## cubic ordered Al0.75In0.25P in P-43m, No. 215, under uniaxial strain of -1% in the [001] direction
PBE+D3(BJ) results
remark: without LO-TO splitting
highest phonon wavenumber at q = 0 (without LO–TO splitting): 439 cm⁻¹

## monoclinic CuInCl4 in P2/m, No. 10
PBE+D3(BJ) results
remark: without LO-TO splitting
highest phonon wavenumber at q = 0 (without LO–TO splitting): 281 cm⁻¹

## B2 RuTa in Pm-3m
LAK results
remark: without LO-TO splitting
highest phonon wavenumber at q = 0 (without LO–TO splitting): 148 cm⁻¹

## rock-salt ScBi in Fm-3m
PET-OMAD-S (machine-learned potential) results
remark: without LO-TO splitting
highest phonon wavenumber at q = 0 (without LO–TO splitting): 194 cm⁻¹

## tetragonal Pt8Ga2Te in P4/mmm, No. 123
SevenNet-0 (machine-learned potential) results
remark: without LO-TO splitting
highest phonon wavenumber at q = 0 (without LO–TO splitting): 154 cm⁻¹

## monoclinic LuGaAl2O6 in Cm, No. 8
MACE-MPA-0 (machine-learned potential) results
remark: without LO-TO splitting
highest phonon wavenumber at q = 0 (without LO–TO splitting): 776 cm⁻¹

## H2CdO2 in P-3m1, -0.8% biaxial strain in the (0001) plane
PET-OMAD-S+D3(BJ) (machine-learned potential) results
remark: without LO-TO splitting
highest phonon wavenumber at q = 0 (without LO–TO splitting): 3637 cm⁻¹
experiment: unstrained H2CdO2 (P-3m1): highest zone-centre phonon = 3607 cm⁻¹ (powder, infrared absorption)

## Al3Ge2 in P4/mbm
PET-OMat-S (machine-learned potential) results
remark: without LO-TO splitting
highest phonon wavenumber at q = 0 (without LO–TO splitting): 288 cm⁻¹

## hexagonal BaS in P63/mmc, No. 194, under uniaxial strain of +2.4% in the [1-100] direction
PET-OMat-S (machine-learned potential) results
remark: without LO-TO splitting
highest phonon wavenumber at q = 0 (without LO–TO splitting): 221 cm⁻¹
experiment: unstrained BaS (Fm-3m): highest zone-centre phonon = 150 cm⁻¹ (infrared reflection TO mode)

## tetragonal ordered Cd0.5Zn0.5Te in P-4m2, No. 115, biaxial ε∥ = +2.4%, (110) plane
PET-OMat-S (machine-learned potential) results
remark: without LO-TO splitting
highest phonon wavenumber at q = 0 (without LO–TO splitting): 159 cm⁻¹

## Al5P3As2 in R3m, +2% uniaxial strain along [0001], other dimensions held
MACE-MPA-0 (machine-learned potential) results
remark: without LO-TO splitting
highest phonon wavenumber at q = 0 (without LO–TO splitting): 422 cm⁻¹

## rock-salt ZrN in Fm-3m, No. 225
TPSS results
remark: without LO-TO splitting
highest phonon wavenumber at q = 0 (without LO–TO splitting): 496 cm⁻¹

## Zn2SeTe in P3m1, -0.75% biaxial strain in the (11-20) plane
LDA results
remark: without LO-TO splitting
highest phonon wavenumber at q = 0 (without LO–TO splitting): 228 cm⁻¹

## cubic Pt3Zn in Pm-3m, No. 221, using the Ag3Zn cell parameters
AM05 results
remark: without LO-TO splitting
highest phonon wavenumber at q = 0 (without LO–TO splitting): 161 cm⁻¹

## Ba2TiSnO6 in Fm-3m, +2.4% biaxial strain in the (001) plane, other dimensions held
PET-OMat-S (machine-learned potential) results
remark: without LO-TO splitting
highest phonon wavenumber at q = 0 (without LO–TO splitting): 660 cm⁻¹

## MgZnSe2 in P63mc
PBE results
remark: without LO-TO splitting
highest phonon wavenumber at q = 0 (without LO–TO splitting): 315 cm⁻¹

## hexagonal KPb2PCl2 in P-6m2, No. 187, pressure: 2 GPa
PET-MAD-S 1.6 (machine-learned potential) results
remark: without LO-TO splitting
highest phonon wavenumber at q = 0 (without LO–TO splitting): 250 cm⁻¹

## SnO2 in P42/nmc
r²SCAN+SOC results
remark: without LO-TO splitting
highest phonon wavenumber at q = 0 (without LO–TO splitting): 736 cm⁻¹
experiment: SnO2 (rutile, P42/mnm): highest zone-centre phonon = 782 cm⁻¹ (single crystal, B2g, Raman active)

## lonsdaleite Ge, under uniaxial strain of +2% in the [11-20] direction
GFN1-xTB (tight binding) results
remark: without LO-TO splitting
highest phonon wavenumber at q = 0 (without LO–TO splitting): 229 cm⁻¹
experiment: unstrained Ge (4-layer polytype, P63/mmc): highest zone-centre phonon = 299 cm⁻¹ (powder, Raman)

## tetradymite-type Sb2SeTe2, under uniaxial strain of +0.75% in the [11-20] direction
PBE+D3(BJ) results
remark: without LO-TO splitting
highest phonon wavenumber at q = 0 (without LO–TO splitting): 178 cm⁻¹
experiment: unstrained Sb2SeTe2 (rhombohedral tetradymite-type, R-3m): highest zone-centre phonon = 168 cm⁻¹ (300 K, polarised micro-Raman)

## trigonal NiAl2 in P-3m1, No. 164, under uniaxial strain of -2.4% in the [0001] direction, other dimensions fixed
PET-MAD-S 1.6 (machine-learned potential) results
remark: without LO-TO splitting
highest phonon wavenumber at q = 0 (without LO–TO splitting): 400 cm⁻¹

## tetragonal ordered CdS0.5Se0.5 in P-4m2, No. 115
PBE+D3(BJ) results
remark: without LO-TO splitting
highest phonon wavenumber at q = 0 (without LO–TO splitting): 250 cm⁻¹

## tetragonal HfZrSi2O8 in I-4m2, No. 119, under uniaxial strain of +2.4% in the [100] direction, other dimensions fixed
PBE results
remark: without LO-TO splitting
highest phonon wavenumber at q = 0 (without LO–TO splitting): 957 cm⁻¹
experiment: unstrained HfZrSi2O8 (alloy, I41/amd): highest zone-centre phonon = 1014 cm⁻¹ (Raman spectroscopy)

## orthorhombic RuAsP in Pmn21, No. 31, under uniaxial strain of -2.25% in the [001] direction
PBE results
remark: without LO-TO splitting
highest phonon wavenumber at q = 0 (without LO–TO splitting): 452 cm⁻¹